- Sc4Ba3O9 (R-3m, no. 166), sulfur in an interstitial position (S_i): r2SCAN, against HSE06's band edges donor ionisation energy (EC − ED) 3.34 eV, acceptor CTL w.r.t. VBM 2.77 eV, depth ΔE of the deepest defect level from the closer of Ec and Ev 2.18 eV
- Zr4HfN (C2/c, no. 15): r2SCAN meta-GGA density 7.75 g cm⁻³, energy relative to competing phases 35 meV/atom, E_coh 6.33 eV per atom, DOS(EF) 0.62 per eV per atom
- La5RhBi2 (Pnma): r2SCAN+rVV10 formation energy -0.9 eV per atom
- Sn2Rh (I4/mcm, no. 140): r2SCAN+rVV10 atomic volume 19 Å^3/atom; vs expt.: volume 19.37 Å³/atom (diffraction)
- Pb11BaLi (C2/m, no. 12): r2SCAN+rVV10 G 9 GPa, E-modulus 26 GPa
- ZnGaPS (R3m): r2SCAN meta-GGA atomic volume 20 Å^3/atom
- Ag2AlBO4 (I-4): r2SCAN meta-GGA bulk modulus K 159 GPa
- Mg5SeS4 (I4/mmm, no. 139): r2SCAN meta-GGA optical dielectric constant calculated with r2SCAN 5.06
- SnTl2Te3 (Pnma, no. 62): HSE06 hybrid DFT calculated energy gap 0.8 eV
- chalcopyrite GaAgSe2: HSE06 hybrid DFT calculated smallest valence-to-conduction band separation at the same k-point 1.39 eV, density 5.54 g cm⁻³, energy relative to competing phases -64 meV/atom; vs expt.: band gap 1.83 eV (direct), density 5.84 g/cm³ (chalcopyrite, X-ray)
- Ta4N5 (I4/m, no. 87), (001) surface plane: RPBE RPBE adsorption energy of H -0.11 eV
- ZnCsPO4 (Pna21, no. 33), (100) surface plane: r2SCAN+rVV10 (remark: perhaps lowered by a distortion) E_surf 0.6 J/m^2
- Al4NiSr (Pmma, no. 51): r2SCAN meta-GGA rms group velocity of electrons at the Fermi energy 5.29 10⁵ m/s, Drude plasma frequency for E ∥ a 2.96 eV, b-axis plasma frequency 3.34 eV, Drude plasma frequency for E ∥ c 3.54 eV
- SnCdRb2Te4 (I-42m, no. 121): HSE06 hybrid DFT calculated energy gap 1.5 eV
- Y4SbS2 (Cmcm, no. 63), (001) surface plane: r2SCAN+rVV10 E_surf 1.2 J/m^2
- Mo3WSe8 (P-6m2, no. 187), substitutional arsenic on the selenium site (As_Se): the study of a defect (r2SCAN+rVV10, against HSE06's band edges) mid-gap defect formation energy in the most favourable chemical-potential limit 0.32 eV